SrNiRuGe2 [I-4m2]
functional: r²SCAN
lattice constant a: 4.081 Å
lattice constant c: 11.16 Å
density: 7.014 g/cm³
mean distance to the nearest neighbour: 2.574 Å
shortest distance from Sr to its first shell of neighbours: 3.264 Å
longest distance from Sr to its first shell of neighbours: 3.458 Å

Mn3Pt2Fe3 [R-3m], at 1.5 GPa
functional: PBEsol
remark: not the ground state
lattice constant a: 4.123 Å
lattice constant c: 20.43 Å
density: 11.97 g/cm³
mean distance to the nearest neighbour: 2.523 Å
shortest distance from Fe to its first shell of neighbours: 2.523 Å
longest distance from Fe to its first shell of neighbours: 2.578 Å

MgZn6S6Se [R3m], at p = 1.5 GPa
functional: HSE06
lattice constant a: 3.859 Å
lattice constant c: 66.31 Å
density: 4.007 g/cm³
mean distance to the nearest neighbour: 2.347 Å
shortest distance from Mg to its first shell of neighbours: 2.390 Å
longest distance from Mg to its first shell of neighbours: 2.436 Å

calcite-type ferric borate [R-3c], uniaxial strain ∥ [0001]: +1%
functional: r²SCAN
lattice constant a: 4.615 Å
lattice constant c: 14.59 Å
density: 4.244 g/cm³
mean distance to the nearest neighbour: 1.509 Å
shortest distance from Fe to its first shell of neighbours: 2.028 Å
longest distance from Fe to its first shell of neighbours: 2.028 Å
lab value: unstrained FeBO3 (rhombohedral calcite structure, R-3c): a = 4.626, c = 14.493 Å (single crystal); unstrained FeBO3 (trigonal, R-3c): density 4.28 g/cm³ (298 K, X-ray density)

tricesium hexafluoroaluminate (Cs3AlF6) [I4/mmm]
functional: HSE06
lattice constant a: 6.489 Å
lattice constant c: 9.906 Å
density: 4.297 g/cm³
mean distance to the nearest neighbour: 2.158 Å

MnFe4Co4Ni [P4mm]
functional: PBEsol
lattice constant a: 2.450 Å
lattice constant c: 17.54 Å
density: 9.035 g/cm³
mean distance to the nearest neighbour: 2.435 Å
shortest distance from Ni to its first shell of neighbours: 2.450 Å
longest distance from Ni to its first shell of neighbours: 2.495 Å

copper chromate (CuCrO4) [Cmcm]
functional: r²SCAN
remark: doubtful: this method may have relaxed the cell to another structure than the given one
lattice constant a: 5.510 Å
lattice constant b: 8.069 Å
lattice constant c: 6.270 Å
density: 4.278 g/cm³
lab value: a = 5.439, b = 8.972, c = 5.89 Å (CrVO4 structure type, orthorhombic, 300 K, Cmcm setting, x-ray powder diffraction, on the paper's own axes)

CaFe3O4 [Pm-3m], parallel (FM) spin order
functional: PBEsol
lattice constant a: 4.376 Å
density: 5.384 g/cm³
mean distance to the nearest neighbour: 2.188 Å

CoNi2 [Cmcm]
functional: PBEsol
lattice constant a: 3.491 Å
lattice constant b: 10.35 Å
lattice constant c: 3.452 Å
density: 9.387 g/cm³
mean distance to the nearest neighbour: 2.427 Å

HgZnSe2 [P63mc]
functional: PBEsol
lattice constant a: 4.152 Å
lattice constant c: 13.70 Å
density: 6.883 g/cm³
mean distance to the nearest neighbour: 2.499 Å

Hf3SSeTe4 [P3m1], biaxially strained by -0.8% in the (0001) plane
functional: r2SCAN+D3(BJ)
lattice constant a: 3.838 Å
lattice constant c: 19.75 Å
density: 7.628 g/cm³
mean distance to the nearest neighbour: 2.749 Å
shortest distance from Hf to its first shell of neighbours: 2.549 Å
longest distance from Hf to its first shell of neighbours: 2.875 Å

WMoCr2C2 [Pm]
functional: r²SCAN
lattice constant a: 4.547 Å
lattice constant b: 2.917 Å
lattice constant c: 5.037 Å
density: 10.15 g/cm³
mean distance to the nearest neighbour: 2.016 Å
β of the conventional cell: 93.72 °

Sc2MnCuSi4 [Amm2], biaxially strained by -2.4% in the (001) plane
functional: r²SCAN
lattice constant a: 6.028 Å
lattice constant b: 3.829 Å
lattice constant c: 9.664 Å
density: 4.775 g/cm³
mean distance to the nearest neighbour: 2.445 Å
shortest distance from Si to its first shell of neighbours: 2.319 Å

Cs3RbO8 [C2]
functional: PBEsol
lattice constant a: 15.02 Å
lattice constant b: 4.762 Å
lattice constant c: 7.109 Å
density: 4.060 g/cm³
mean distance to the nearest neighbour: 1.834 Å
β of the conventional cell: 99.87 °

Pt2AgAuGa4 [Pm]
functional: r²SCAN
lattice constant a: 5.859 Å
lattice constant b: 3.515 Å
lattice constant c: 6.502 Å
density: 12.08 g/cm³
mean distance to the nearest neighbour: 2.535 Å
β of the conventional cell: 90.15 °

CoPdAu2In [P3m1], uniaxial strain ∥ [0001]: +2%
functional: r²SCAN
lattice constant a: 4.275 Å
lattice constant c: 5.787 Å
density: 12.22 g/cm³
mean distance to the nearest neighbour: 2.676 Å
shortest distance from Au to its first shell of neighbours: 2.576 Å
longest distance from Au to its first shell of neighbours: 2.973 Å

Sr4Al6O12Te [I-43m]
functional: HSE06
lattice constant a: 9.397 Å
density: 3.330 g/cm³
mean distance to the nearest neighbour: 1.947 Å

C6H16B2Cl4N2 [P-1]
functional: HSE06+D3
lattice constant a: 6.413 Å
lattice constant b: 6.937 Å
lattice constant c: 7.849 Å
density: 1.556 g/cm³
mean distance to the nearest neighbour: 1.247 Å
shortest distance from C to its first shell of neighbours: 1.083 Å

Ti7AlN2 [Fm-3m]
functional: r²SCAN
lattice constant a: 8.275 Å
density: 4.572 g/cm³
mean distance to the nearest neighbour: 2.240 Å

TiNbSi4 [C2/m], biaxially strained by +1.5% in the (001) plane
functional: r²SCAN
lattice constant a: 14.03 Å
lattice constant b: 3.582 Å
lattice constant c: 7.106 Å
density: 4.709 g/cm³
mean distance to the nearest neighbour: 2.499 Å
shortest distance from Ti to its first shell of neighbours: 2.601 Å

Sc3C2 [P-3m1]
functional: r²SCAN
lattice constant a: 3.366 Å
lattice constant c: 8.483 Å
density: 3.170 g/cm³
mean distance to the nearest neighbour: 2.242 Å

Mg2Y3 [P4/mmm], at p = 3 GPa
functional: r²SCAN
lattice constant a: 3.688 Å
lattice constant c: 19.96 Å
density: 3.858 g/cm³
mean distance to the nearest neighbour: 3.256 Å
shortest distance from Mg to its first shell of neighbours: 3.223 Å
longest distance from Mg to its first shell of neighbours: 3.233 Å

HfCuPb [Pnma]
functional: r²SCAN
lattice constant a: 6.869 Å
lattice constant b: 4.000 Å
lattice constant c: 8.452 Å
density: 12.85 g/cm³
mean distance to the nearest neighbour: 2.685 Å

Be8CoIrAl2 [P-4m2], at p = 3 GPa
functional: HSE06
lattice constant a: 4.224 Å
lattice constant c: 11.94 Å
density: 5.882 g/cm³
mean distance to the nearest neighbour: 2.211 Å
shortest distance from Ir to its first shell of neighbours: 2.475 Å
longest distance from Ir to its first shell of neighbours: 2.619 Å

carbon dioxide (CO2) [Pa-3], at p = 2 GPa
functional: HSE06+D3
lattice constant a: 5.390 Å
density: 1.867 g/cm³
mean distance to the nearest neighbour: 1.160 Å
shortest distance from O to its first shell of neighbours: 1.160 Å
longest distance from O to its first shell of neighbours: 1.160 Å
change in volume: -14.62 %
lab value: CO2 (C2 type, Pa-3) at ambient pressure: a = 5.63 Å; CO2 (solid, Pa-3) at ambient pressure: density 1.627 g/cm³ (143 K)

HfWSe4 [P2/m]
functional: r2SCAN+rVV10
lattice constant a: 6.128 Å
lattice constant b: 3.529 Å
lattice constant c: 6.230 Å
density: 8.360 g/cm³
mean distance to the nearest neighbour: 2.580 Å
β of the conventional cell: 90.12 °

Y2MnPt3Si4 [P-4m2]
functional: r²SCAN
lattice constant a: 4.105 Å
lattice constant c: 9.884 Å
density: 9.274 g/cm³
mean distance to the nearest neighbour: 2.553 Å

Hf8Ni4As3P [Cm], +1.5% biaxial strain in the (001) plane
functional: r²SCAN
lattice constant a: 10.62 Å
lattice constant b: 7.371 Å
lattice constant c: 7.513 Å
density: 11.66 g/cm³
mean distance to the nearest neighbour: 2.522 Å
shortest distance from Ni to its first shell of neighbours: 2.329 Å

chalcopyrite CdSiAs2 [I-42d], +2% uniaxial strain along [001]
functional: HSE06
lattice constant a: 5.873 Å
lattice constant c: 11.17 Å
density: 5.006 g/cm³
mean distance to the nearest neighbour: 2.439 Å
shortest distance from As to its first shell of neighbours: 2.369 Å
longest distance from As to its first shell of neighbours: 2.650 Å
lab value: unstrained CdSiAs2 (chalcopyrite, I-42d): a = 5.884, c = 10.882 Å (298 K), density 5.12 g/cm³ (298 K, X-ray)

MoPt [Pmma]
functional: r²SCAN
lattice constant a: 4.476 Å
lattice constant b: 2.729 Å
lattice constant c: 4.954 Å
density: 15.97 g/cm³
mean distance to the nearest neighbour: 2.729 Å
shortest distance from Pt to its first shell of neighbours: 2.729 Å
lab value: a = 4.475, b = 2.729, c = 4.914 Å (on the paper's own axes); MoPt (phase not stated): density 15.7 g/cm³ (approximate)

CuAuSn8 [C222]
functional: r²SCAN
lattice constant a: 6.409 Å
lattice constant b: 12.00 Å
lattice constant c: 6.435 Å
density: 8.123 g/cm³
mean distance to the nearest neighbour: 2.796 Å
shortest distance from Au to its first shell of neighbours: 2.891 Å

NbVReMoB4 [Amm2], biaxially strained by +1% in the (100) plane
functional: r²SCAN
lattice constant a: 12.18 Å
lattice constant b: 3.183 Å
lattice constant c: 8.487 Å
density: 9.471 g/cm³
mean distance to the nearest neighbour: 2.055 Å
shortest distance from Re to its first shell of neighbours: 2.284 Å